DFT results

With r²SCAN, we obtain for IrLi8O6 [R-3, rhombohedral] a theoretical band gap of 0.35 eV.
Calculations on silver chromium disulfide (AgCrS2) [R3m, rhombohedral] with r2SCAN+rVV10 yield a theoretical band gap of 1.43 eV.
Calculations on Co8Y3 [Im-3m, cubic] with r²SCAN yield a theoretical band gap of 0.00 eV.
Calculations on Zn2NiCa5 [Fmmm, orthorhombic] with r²SCAN yield a theoretical band gap of 0.00 eV.
With HSE06, we obtain for Y4Ba3O9 [R32, rhombohedral] a theoretical band gap of 4.79 eV. When Y4Ba3O9 (R3) is measured, the band gap is 5.59 eV (powder, diffuse reflectance).
With DD-r2SCANH with spin-orbit coupling, we obtain for AgLuF4 [P3, trigonal] a theoretical band gap of 6.61 eV.
Calculations on double perovskite WFeCa2O6 with GGA-PBE yield a theoretical band gap of 0.00 eV.
Calculations on Pd3I4Cl2 [I4122, tetragonal] with GGA-PBE yield a theoretical band gap of 0.94 eV.
With HSE06, we obtain for Cs3TlPb4 [Pmmn] a theoretical band gap of 0.75 eV.
With r²SCAN, we obtain for Al2Ir5MgB2 [Cmmm, orthorhombic] a theoretical band gap of 0.00 eV.
With HSE06, we obtain for Ba2LuNbO6 [C2/m] a theoretical band gap of 4.54 eV.
Calculations on PdNa2O3 [C2/m, monoclinic] with HSE06+D3 yield a theoretical band gap of 2.92 eV.
With HSE06, we obtain for AlRbSe2 [C2/c, monoclinic] a theoretical band gap of 3.67 eV.
With HSE06, we obtain for Cs4Ag2Te3 [Cmcm] a theoretical band gap of 2.19 eV.
Calculations on KTeF7 [Fmm2, orthorhombic] with r²SCAN yield a theoretical band gap of 3.83 eV.
Calculations on double perovskite BiLuSr2O6 with HSE06 yield a theoretical band gap of 3.60 eV.